Computed values

According to DFT-r2SCAN, TiRhPtCu (space group Pmmm) (at 4.5 GPa) has a volume of 13.5 Å³/atom.
According to DFT-r2SCAN, O6Si2Sn (space group C222) has a volume of 16.2 Å³/atom.
At the DFT-PBEsol level, C3MoSiZr (space group P3m1) shows a volume of 13.0 Å³/atom.
According to SevenNet-0 (machine-learned potential), MgRb2S4Zn2 (space group C2/m) has a volume of 24.4 Å³/atom.
As measured, InN (P63mc) has a volume of 15.39 Å³/atom (diffraction). At the DFT (LDA) level, wurtzite indium nitride (space group P6_3mc) shows a volume of 15.3 Å³/atom.
According to DFT-r2SCAN, Au2Ba2Zn (space group C2/m) (biaxially strained by -0.8% in the (001) plane) has a volume of 30.3 Å³/atom.
According to DFT-r2SCAN, CdSe2Sn (space group P3m1) has a volume of 32.7 Å³/atom.
According to CHGNet 0.3.0 (machine-learned potential), FeNi4PdPt2 (space group P-4m2) has a volume of 12.8 Å³/atom.
According to DFT-PBEsol, BaBiMn2P (space group I4mm) (remark: not the ground state) has a volume of 21.2 Å³/atom.
At the rVV10 level, CCl6In4O (space group R3m) (at p = 1 GPa) shows a volume of 26.3 Å³/atom.
According to DFT (LDA), C6H2Br4 (space group P2_1/c) has a volume of 16.5 Å³/atom.
At the r²SCAN+D3(BJ) level, Ga2InSe2Te (space group P3m1) shows a volume of 28.1 Å³/atom.
According to DFT-r2SCAN, RbPbRhF6 (space group F-43m) (at 4 GPa) has a volume of 13.8 Å³/atom.
According to DFT-HSE06, SnGeSi6 (space group I-4) has a volume of 21.9 Å³/atom.
According to DFT-PBEsol, FeNi4Zn3 (space group P4/mmm) has a volume of 11.3 Å³/atom.
At the MACE-MPA-0 (machine-learned potential) level, B20 GeRu (space group P2_13) shows a volume of 14.6 Å³/atom.
At the DFT-PBEsol level, GaN2Sc (space group Cm) shows a volume of 10.4 Å³/atom.
According to rVV10, C10H5ClS3 (space group P-1) has a volume of 13.1 Å³/atom.
At the MACE-MPA-0 (machine-learned potential) level, AgAl2Se4 (space group P-42m) shows a volume of 26.3 Å³/atom.
According to DFT-r2SCAN, Re3Ru (space group Imm2) (-1.2% axial strain in the [001] direction) has a volume of 14.3 Å³/atom.
At the DFT (LDA) level, Ag2Bi2NaRb3 (space group Pm) shows a volume of 33.4 Å³/atom.
At the DFT-PBEsol level, Pd5Ni4 (space group Immm) (no spin) shows a volume of 12.8 Å³/atom.
According to DFT-r2SCAN, Ge4Ni3Pt2 (space group P3m1) has a volume of 14.7 Å³/atom.
At the DFT-PBEsol level, CsErS2 (space group R-3m) shows a volume of 27.7 Å³/atom.